Simulation summary

zinc blende nickel(II) oxide (F-43m) by GGA-PBEsol => cell volume per atom 10.6 Å3/atom [experimental value: NiO (Fm-3m): volume 9.11 Å³/atom (diffraction)]
orthorhombic FeAlBO4 (Pnma) by PBE+U => total magnetic moment per atom 0.00 Bohr magnetons per atom
rhombohedral Sc5BN6 (R32) by r²SCAN => mass density 3.541 g/cm^3, mean distance to the closest neighbouring atom 1.867 Å, unit-cell parameter a 6.026 Å, lattice parameter c 14.30 Å, mean bond length between the Sc site and its 4 nearest neighbours 2.168 Å
orthorhombic Ti2CuAl (Cmmm), at 6 GPa by r²SCAN => unit-cell parameter a 5.319 Å, lattice parameter b 7.631 Å, lattice parameter c 2.847 Å, mass density 5.354 g/cm^3, mean distance to the closest neighbouring atom 2.659 Å, shortest center-to-vertex distance in the Cu coordination polyhedron 2.659 Å